Experimentally, CaSi2 (layered Zintl phase, R-3m) has a highest zone-centre phonon of 415 cm⁻¹ (powder, Raman spectroscopy). PET-OMAD-S (machine-learned potential) gives α-ThSi2-type calcium disilicide (remark: without LO-TO splitting) a top zone-centre optical mode of 478 cm⁻¹.
DFT-PBEsol predicts that rocksalt tantalum carbide (remark: without LO-TO splitting) has a top zone-centre optical mode of 566 cm⁻¹.
When unstrained BN (hexagonal, AA' stacking, P63/mmc) is measured, the highest zone-centre phonon is 1367 cm⁻¹ (infrared spectroscopy). DFT-PBEsol gives w-BN (space group P63mc) (+2% biaxial strain in the (10-10) plane, other dimensions held) (remark: without LO-TO splitting) a top zone-centre optical mode of 1089 cm⁻¹.
DFT-PBEsol predicts that sulvanite Cu3NbTe4 (space group P-43m, #215) (remark: without LO-TO splitting) has a top zone-centre optical mode of 261 cm⁻¹.
As measured, SiC (3C (zinc blende), F-43m) at ambient pressure has a highest zone-centre phonon of 797.5 cm⁻¹ (292 K, FTIR reflectance). DFT-PBE gives 3C-silicon carbide (space group F-43m, #216) (pressurized to 15 GPa) (remark: without LO-TO splitting) a top zone-centre optical mode of 852 cm⁻¹.
Measurements on Ga2S3 (Cc) find a highest zone-centre phonon of 407 cm⁻¹ (powder, Raman scattering). DFT-PBEsol gives rhombohedral gallium(III) sulfide (Ga2S3) (space group R-3c, #167) (remark: without LO-TO splitting) a top zone-centre optical mode of 363 cm⁻¹.
DFT-PBEsol predicts that rhombohedral In5Sn (space group R32, #155) (remark: without LO-TO splitting) has a top zone-centre optical mode of 107 cm⁻¹.
DFT-PBEsol predicts that trigonal Cd2HgS3 (space group P3m1, #156) (remark: without LO-TO splitting) has a top zone-centre optical mode of 291 cm⁻¹.
Measurements on unstrained Mg (hcp, P63/mmc) find a highest zone-centre phonon of 7.23 THz, or 241 cm⁻¹ (290 K, Γ3+ mode, from force-constant fit to measured phonon data). PBE+D3 gives hcp magnesium (space group P6_3/mmc, #194) ((0001) in-plane biaxial strain of +0.5%) (remark: without LO-TO splitting) a top zone-centre optical mode of 261 cm⁻¹.
Experimentally, MoP (P-6m2) has a highest zone-centre phonon of 409 cm⁻¹ (single crystal, Raman at room temperature). DFT-PBEsol gives WC-type molybdenum phosphide (remark: without LO-TO splitting) a top zone-centre optical mode of 411 cm⁻¹.
PET-OMat-S (machine-learned potential) gives tetragonal AlP3Sb2 (space group I-4m2, #119) (remark: without LO-TO splitting) a top zone-centre optical mode of 406 cm⁻¹.
DFT-PBE predicts that zinc-blende BeS (space group F-43m) (remark: without LO-TO splitting) has a top zone-centre optical mode of 560 cm⁻¹.